## Heusler Ru2FeSn
SevenNet-l3i5 (machine-learned potential) results
atomic volume: 14.8 Å³ per atom
experiment: volume = 14.91 Å³/atom (diffraction)

## (010) pyrite PdSe2 surface, 12.7 Å slab
CHGNet 0.3.0 (machine-learned potential) results
surface energy: 0.04 J/m^2

## Sr4Bi3 [I-43d], neutral Bi vacancy, 28-atom cell, Bi-rich
GGA-PBEsol results
remark: doubtful: it includes the strain energy of another functional's geometry
defect formation energy: 1.13 eV

## PdNi [Pmmn], (100) surface, 6.7 Å film
vdW-DF-cx results
workfunction: 4.35 eV

## HfTaNbC3 [P3m1], H_i^0 center, 24-atom simulation cell, with respect to the elemental phases
LDA results
remark: doubtful: it includes the strain energy of another functional's geometry
defect formation energy: 1.06 eV

## MgHgSeTe [R3m], Sb_Se center, substituted fraction x = 1/7
MACE-MPA-0 (machine-learned potential) results
substitution energy: 1.73 eV

## Fe12SnPbBi2 [P-6m2]
GGA-PBE results
net magnetization: 1.82 Bohr magnetons per atom

## In5AlAs2P4 [Pmm2]
WC results
remark: doubtful: it includes the strain energy of another functional's geometry
ΔEf: -0.26 eV/atom

## rocksalt MgSe
PET-MAD-S 1.6 (machine-learned potential) results
ΔEf: -1.47 eV/atom
experiment: formation enthalpy = -272 kJ/mol (NaCl type (B1), 298 K)

## (10-11) hexagonal Lu2O3 surface, 10.9 Å slab
GGA-PBE results
remark: doubtful: the gap is so narrow that the bands may be crossed or inverted
calculated smallest direct gap: 0.034 eV
experiment: bulk Lu2O3 (Ia-3): band gap = 5.5 eV (optical edge)

## (100) WReCo2P2 surface [Pmn2_1], 5.7 Å slab
GGA-PBE results
average nearest-neighbor distance: 2.267 Å
film thickness t from the outermost nuclear positions: 4.219 Å
shortest interatomic contact: 2.175 Å

## (11-20) KO3Br surface [R3m], 11.8 Å slab
r²SCAN results
surface energy: 0.20 J/m^2

## (100) Y2AlSi2 surface [Immm], 4.1 Å slab
LDA results
remark: doubtful: it includes the strain energy of another functional's geometry
surface energy: 1.58 J/m^2

## (11-20) Cd2SeTe surface [R3m], 6.7 Å slab
HSE06@PBE results
calculated smallest direct gap: 2.143 eV

## Ti2TaWSi4 [Pmm2]
PET-MAD-S 1.6 (machine-learned potential) results
remark: doubtful: it relaxed to a cell whose proportions differ from the given one's by over 8%
atomic volume: 14.7 Å³ per atom

## (110) zincblende InP surface [F-43m], 12.4 Å slab
PET-MAD-S 1.6+D3(BJ) (machine-learned potential) results
surface energy: 0.86 J/m^2
experiment: surface energy = 0.86 J/m² ((110) face, fracture surface energy)

## (100) Ca6AuMg surface [C2/m], 17.7 Å slab
GGA-PBEsol results
density of electronic states g(E) within roughly 0.2 eV on either side of the Fermi level: 0.897 states/eV per atom

## CoTe [P63/mmc]
AM05 results
remark: doubtful: the average over energy may be far from the value at the Fermi level itself, and can even change the other way
density of electronic states g(E) within roughly 0.4 eV on either side of the Fermi level: 0.854 states/eV per atom

## (11-20) InAlNSb surface [P3m1], 3.9 Å slab
GGA-PBE results
ionization potential (IP): 5.08 eV

## BN [Fmm2], V_N^0 center, supercell of 24 atoms, under boron-rich conditions
MACE-MPA-0 (machine-learned potential) results
remark: doubtful: it includes the strain energy of another functional's geometry
defect formation energy: 3.86 eV

## GeSi3O8 [P2/m], N_O center (site 4 of 4), dopant: N, 6.25%
PBE0@PBE results
calculated highest occupied to lowest unoccupied eigenvalue gap: 3.283 eV
net magnetic moment of the simulation cell (spin only): 1 μB
max. atomic spin moment ms: 0.291 μB

## Cu4ZrPd3 [Im-3m]
GGA-PBEsol results
atomic volume: 13.8 Å³ per atom

## WCo [P-6m2], (11-20) surface, 8.1 Å film
GGA-PBEsol results
net magnetization: 0.29 Bohr magnetons per atom

## (110) rocksalt InN surface [Fm-3m], 11.5 Å slab
PBE+D4 results
workfunction: 4.42 eV

## SrHfO3 [Pnma]
r²SCAN results
unit cell dimension a: 5.798 Å
b lattice parameter: 8.162 Å
c-axis length: 5.767 Å
experiment: a = 4.069 Å (perovskite, pseudocubic one-formula cell, on the paper's own axes)

## SiSn [P1], Sn_i^0 center, supercell of 24 atoms, under silicon-rich conditions
PET-OMat-S (machine-learned potential) results
defect formation energy: 1.62 eV

## HfSnGeSi3N8 [Pm]
GGA-PBE results
atomic volume: 12.9 Å³ per atom

## (110) half-Heusler ZrCoSb surface [F-43m], 10.8 Å slab
MACE-MPA-0 (machine-learned potential) results
surface energy: 1.53 J/m^2

## Pd2Si [P31m], H_i^0 center, supercell of 27 atoms, under silicon-rich conditions
PET-OMat-S (machine-learned potential) results
defect formation energy: 0.74 eV

## TaNb3Al12 [Pmmm]
GGA-PBE results
ΔEf: -0.40 eV/atom

## B1 HoN
GGA-PBE results
average Fermi velocity: 0.877 10⁵ m/s
max. atomic spin moment ms: 3.948 μB
experiment: ordered moment = 8.9 μB (rock salt, for Ho)

## FeCo2PtNi4 [P-4m2], V_Pt^0 center, 32-atom simulation cell, with respect to the elemental phases
GGA-PBEsol results
defect formation energy: 2.18 eV